Calculations on a neutral cadmium vacancy (site 2 of 4) in MgCd2S3 [Cm] (36 atoms/cell) with PBEsol+SOC (remark: doubtful: the moment doesn't fit the electron count, so bands are partly filled on this k-mesh) yield a net spin moment of the cell of 1.743 μB, a largest spin moment on one atom of 0.198 μB and a largest orbital moment on one atom, in size of 0.003 μB. Calculations on a neutral nitrogen interstitial defect in Zr3Co2Zn [P4/mmm] (24 atoms/cell) with r²SCAN yield a density of states within about 0.4 eV of the Fermi level of 0.830 states/eV per atom. Calculations on iron incorporated on the silicon sublattice in orthorhombic ZnSiN2 (1/8 substitution) with optB88-vdW yield a net spin moment of the cell of 4 μB and a largest spin moment on one atom of 3.034 μB. With HSE06, we obtain for the (010) surface plane of Ag2HgSiS3Se [Cm] (t_film = 3.9 Å) a mean distance to the nearest neighbour of 2.254 Å, a distance between the film's outermost nuclei of 3.721 Å and a shortest distance between two atoms of 2.066 Å. Calculations on Cu3NiAl6 [Amm2] with HSE06 yield a calculated band gap of 0.00 eV. With PET-OMat-S (machine-learned potential), we obtain for AgPtAu2Al4 [P2_1] (remark: doubtful: the cell and its end members may not have kept one structure) an energy of mixing from AgAuAl2 and PtAuAl2 in the P-1 structure of -5.544 meV/atom. With r2SCAN+rVV10, we obtain for the (010) surface plane of Mg2ZrO4 [C2/m] (t_film = 5.0 Å) an electron affinity of 2.96 eV. With PET-OMAD-S (machine-learned potential), we obtain for Y2PtTe [R3m] a bulk modulus of 70 GPa. Calculations on arsenic incorporated on the copper sublattice in stannite Cu2CdSnSe4 [I-42m] (25% As doping) with HSE12s yield a calculated widest gap near the Fermi level of 0.634 eV and a calculated gap between filled and empty levels of 0.634 eV. Measurements on undoped Cu2CdSnSe4 (I-42m) find a band gap of 0.96 eV. With r²SCAN, we obtain for a neutral tin interstitial in SrMnSn [P4/nmm] (24 atoms/cell) a largest shift of a host atom of 1.119 Å. Calculations on a neutral copper vacancy (site 2 of 4) in Cu9Zn2Ge [P4/mmm] (48 atoms/cell) with r²SCAN yield a mean outward shift of the defect site's first shell of neighbours of -0.030 Å and a largest shift of a host atom of 0.095 Å. Calculations on the (110) surface plane of Ag4CuAl3 [P2/m] (t_film = 4.9 Å) with HSEsol yield a calculated band gap of 0.00 eV. With PET-OMat-S (machine-learned potential), we obtain for Sc2MgGa [Fm-3m] a volume of 20.4 Å³/atom. Calculations on VNi [Cmmm] with r²SCAN yield a volume of 11.8 Å³/atom. Calculations on a neutral indium-on-hafnium antisite (next to 2 Hf, 2 In and 10 Zn) in Hf2Zn3In [Fmmm] (36 atoms/cell) with r²SCAN yield a density of states within about 0.4 eV of the Fermi level of 0.412 states/eV per atom. Calculations on the (110) surface plane of V3Ir [Fm-3m] (t_film = 4.2 Å) with optB88-vdW yield a work function of 4.31 eV. Calculations on lead incorporated on the niobium sublattice in HfNb2Mo8 [C2/m] (16.7% Pb doping) with PBEsol yield a density of states within about 0.4 eV of the Fermi level of 0.619 states/eV per atom. With PBEsol, we obtain for Ru3Ni2Al5 [P2/m] a lattice constant a of 6.462 Å, a lattice constant b of 3.019 Å, a lattice constant c of 6.486 Å and a β of the conventional cell of 90.45 °. Calculations on the (010) surface of Al2B2N3As [Cm] (4.0 Å film) with optB88-vdW (remark: doubtful: a label or description may not fit the structure that was computed) yield an ionization energy of 4.55 eV. With r²SCAN, we obtain for the (110) surface plane of K2LiGaAs2 [Cmce] (t_film = 4.8 Å) an electron affinity of 1.83 eV. With r²SCAN, we obtain for Ta3Nb5N8 [P-6m2] a density of states within about 0.4 eV of the Fermi level of 0.181 states/eV per atom. Calculations on CoCu3Al4 [P4/mmm] with MACE-MPA-0 (machine-learned potential) (remark: without LO-TO splitting) yield a top optical phonon of 343 cm-1. Calculations on TiCoPtGa [R3m] with PBEsol yield a density of states within about 0.4 eV of the Fermi level of 0.518 states/eV per atom and a largest spin moment on one atom of 1.263 μB. Calculations on a neutral Ba vacancy (10-fold site) in Ba2ZnS3 [Pnma] (48-atom cell, from the pure elements) with GAM (remark: doubtful: it includes the strain energy of another functional's geometry) yield a defect formation energy of 6.16 eV. Calculations on the (100) surface plane of SrCa2Ga2 [I4/mmm] (t_film = 14.5 Å) with HSEsol yield a calculated band gap of 0.00 eV. Calculations on sodium incorporated on the strontium sublattice (site 3 of 3) in SrSiO3 [P-1] (1/6 substitution) with SevenNet-l3i5 (machine-learned potential) yield a substitution energy of 4.37 eV. With LDA, we obtain for a neutral indium interstitial in Ag9In2Ga [P4/mmm] (24 atoms/cell) (remark: doubtful) a density of states within about 0.4 eV of the Fermi level of 0.270 states/eV per atom. Calculations on manganese incorporated on the zirconium sublattice (site 1 of 3) in HfZr2Co3 [P-3m1] (1/12 substitution) with PBEsol yield a density of states within about 0.4 eV of the Fermi level of 0.970 states/eV per atom, a spin polarisation near the Fermi level of -4.81 %, a net spin moment of the cell of 14.56 μB and a largest spin moment on one atom of 3.511 μB. Calculations on the (010) surface plane of CdZn2O3 [Cc] (t_film = 10.1 Å) with HSE06 yield an ionization energy of 6.35 eV. With r²SCAN, we obtain for the (11-20) surface plane of La3Pd2Ag [R-3c] (t_film = 11.5 Å) a surface energy of 0.87 J/m2. With HSE06, we obtain for scandium incorporated on the niobium sublattice in A15 Nb3Rh (1/24 substitution) a substitution energy of 0.19 eV. With r2SCAN+D3(BJ), we obtain for a neutral I vacancy in Ra2AsI [R-3m] (28-atom cell, from the pure elements) a defect formation energy of 4.22 eV.